Simulation summary

We ran DFT-HSE06 on Ga2BNSb2 (Imm2) and found that its calculated band gap is 0.00 eV.

We ran DFT-r2SCAN on LiMoOsAl (F-43m) (biaxial ε∥ = -2.4%, (001) plane) and found that its calculated band gap is 0.00 eV.

We ran DFT-HSE06 on ZrAuAl (F-43m) and found that its calculated band gap is 0.88 eV.

When LaPbO2Br (I4mm) (biaxial ε∥ = +2%, (001) plane) is calculated with r2SCANh, the calculated band gap is 3.83 eV.

We ran DFT-HSE06 on Ni4AlGe3 (Im-3m) and found that its calculated band gap is 0.00 eV.

When YGaSe2 (R-3m) is calculated with DFT (LDA), the calculated band gap is 0.00 eV.

We ran DFT (LDA) on InAl3As2Sb2 (R3m) (+3% biaxial strain in (0001), no Poisson relaxation) and found that its calculated band gap is 0.32 eV.

As measured, unstrained BeTe (zinc blende, F-43m) has a band gap of 2.8 eV (300 K, indirect, optical reflection). When BeTe (F-43m) (+2.4% biaxial strain in (110), no Poisson relaxation) is calculated with DFT-PBEsol, the calculated band gap is 1.77 eV.

When In3NAs2 (P3m1) (biaxial ε∥ = -1%, (10-10) plane) is calculated with optB88-vdW, the calculated band gap is 0.00 eV.

We ran DFT-HSE06 on AlIn3AsSb3 (Cm) and found that its calculated band gap is 0.68 eV.

We ran GFN1-xTB (tight binding) on GeSi3 (I-42d) ([100] axis strained uniaxially by -3%) (remark: doubtful: the gap is so narrow that the bands may be crossed or inverted) and found that its calculated band gap is 0.13 eV.

When BaTiF6 (R-3m) ([11-20] axis strained uniaxially by +2.4%) is calculated with WC, the calculated band gap is 4.55 eV.

We ran DFT-PBEsol on ScAuZn2 (Fm-3m) and found that its calculated band gap is 0.00 eV.

We ran WC on TiCoAl5 (P4/mmm) and found that its calculated band gap is 0.00 eV.

When KAg3SnSe4 (P-43m) is calculated with evGW@r2SCAN, the calculated band gap is 2.39 eV.

Experimentally, Cu2MnGeSe4 (Pmn21) has a band gap of 1.48 eV. We ran DFT-HSE06 on Cu2MnGeSe4 (I-42m) and found that its calculated band gap is 1.05 eV.